Computed values

Calculations on orthorhombic Co3Ni2Si10 (Immm) (ε_biax = -3% in the (100) plane) with GFN1-xTB (tight binding) yield a volume of 13.7 Å³ per atom. With PET-OMat-S+D3(BJ) (machine-learned potential), we obtain for rock-salt ScN (Fm-3m) (+1.2% biaxial strain in the (001) plane) a volume of 11.4 Å³ per atom. Experiment gives unstrained ScN (Fm-3m) a volume of 11.39 Å³/atom (diffraction). With rSCAN, we obtain for monoclinic YScSi2O7 (C2) a volume of 12.1 Å³ per atom. With PBE, we obtain for orthorhombic ScGaAlN3 (Cmcm) a volume of 10.1 Å³ per atom. Calculations on HfWN2 (P-6) with PET-OMat-S (machine-learned potential) yield a volume of 11.7 Å³ per atom. With PBEsol, we obtain for Hg2STe (P3m1) (+1% biaxial strain in the (0001) plane) a volume of 30.3 Å³ per atom. With SevenNet-0 (machine-learned potential), we obtain for rhombohedral CuGaF4 (R-3m) a volume of 11.3 Å³ per atom. With rev-vdW-DF2, we obtain for trigonal Hf2PtS2Se4 (P3m1) a volume of 22.7 Å³ per atom. With LDA, we obtain for tetragonal ordered Si0.5Ge0.25Sn0.25 (P-4m2) (-1% uniaxial strain parallel to [001]) a volume of 23.5 Å³ per atom. With PBEsol, we obtain for lanthanum dititanate pyrochlore a volume of 12.7 Å³ per atom. In the lab, La2Ti2O7 (P21) shows a volume of 12.65 Å³/atom (diffraction). With SevenNet-0 (machine-learned potential), we obtain for monoclinic ScAlB2N4 (Pm) (-3% uniaxial strain parallel to [001]) a volume of 8.5 Å³ per atom. With PET-OMAD-S (machine-learned potential), we obtain for trigonal Sn2SiGe3 (P3m1) (ε_biax = -1.5% in the (0001) plane) a volume of 25.4 Å³ per atom.